Computed values

| Compound | Symmetry | Case | observed | Functional | Remark | Result |
|---|---|---|---|---|---|---|
| tungsten molybdenum oxide (WMoO6) | R3m, no. 160 | +1% uniaxial strain along [0001] | - | ωB97X | - | theoretical smallest direct gap 8.875 eV; strain energy per atom 0.579 meV/atom; axial stress under uniaxial loading (tensile positive) 1.470 GPa |
| In3GaSe2S2 | R3m, no. 160 | +2% biaxial strain in the (0001) plane | - | PET-OMat-S+D3(BJ) (machine-learned potential) | - | lowest optical-branch frequency at the BZ center (negative for an imaginary mode) 21.63 cm⁻¹ |
| magnesium zinc oxide (Mg2ZnO3) | P-6m2, no. 187 | - | - | DFT-HSE06 | - | theoretical smallest direct gap 4.086 eV |
| Sc-Ni-Ga compound Sc2Ni2Ga | Immm, no. 71 | - | - | vdW-DF2 | - | theoretical band gap E_g 0.00 eV |
| molybdenum zirconium nitride (MoZr2N) | Immm, no. 71 | - | - | PET-MAD-S 1.6 (machine-learned potential) | - | lowest optical-branch frequency at the BZ center (negative for an imaginary mode) 139.2 cm⁻¹ |
| magnesium mercury sulfide (MgHg3S4) | P-4m2, no. 115 | - | - | DFT-r2SCAN | doubtful: two programs disagree under PBEsol | average κ_L at 300 K 1.131 W/mK; κ_L (⊥ c, 300 K) 1.394 W/mK; orientation-averaged phonon thermal conductivity at 300 K for isotopically pure material 1.143 W/mK |
| cinnabar-type HgSe | P3221, no. 154 | - | HgSe (F-43m): highest zone-centre phonon = 133 cm⁻¹ (90 K, Raman scattering) | DFT-r2SCAN | without LO-TO splitting | highest optical phonon frequency at Γ 227 cm⁻¹ |
| Ba2SeH2 | P-3m1, no. 164 | at 8 GPa | - | HISS | - | theoretical band gap E_g 3.12 eV |
| magnesium niobium sulfide (MgNb2S6) | C2/m, no. 12 | on the lattice of MgV2S6 | - | B1WC | - | theoretical band gap E_g 1.96 eV |
| Hf-Zn-Al compound Hf3ZnAl2 | P4/mmm, no. 123 | - | - | DFT-r2SCAN | - | ΔE_f -0.32 eV per atom |
| Ta-Fe-Co-Pt compound Ta2FeCoPt4 | Cmmm, no. 65 | - | - | DFT-PBEsol | - | bulk modulus K 273 GPa |
| Sc-Pd-Ga-Al compound ScPdGaAl4 | P4/mmm, no. 123 | - | - | PET-MAD-S 1.6 (machine-learned potential) | - | ΔE_f -0.54 eV per atom |
| tantalum vanadium carbide (TaVC2) | Pmmn, no. 59 | - | - | DFT-PBEsol | - | Θ_D (elastic) 687.7 K |
| AgSbSn2 | P4/mmm, no. 123 | - | - | PET-MAD-S 1.6 (machine-learned potential) | doubtful: it relaxed to a cell whose proportions differ from the given one's by over 8% | elastic tensor component C11 89.75 GPa; elastic tensor component C12 35.43 GPa; elastic tensor component C13 44.75 GPa; elastic tensor component C33 53.08 GPa; elastic tensor component C44 -226.5 GPa |
| Sc2GeTe | R3m | - | - | PET-OMat-S (machine-learned potential) | - | Θ_D (elastic) 297.2 K |
| In4P3Sb | I-42m, no. 121 | - | - | PET-OMat-S (machine-learned potential) | - | lowest optical-branch frequency at the BZ center (negative for an imaginary mode) 57.86 cm⁻¹; average κ_L at 300 K 16.20 W/mK; κ_L (⊥ c, 300 K) 16.99 W/mK; κ_L along the c axis at 300 K 14.62 W/mK; orientation-averaged phonon thermal conductivity at 300 K for isotopically pure material 16.30 W/mK |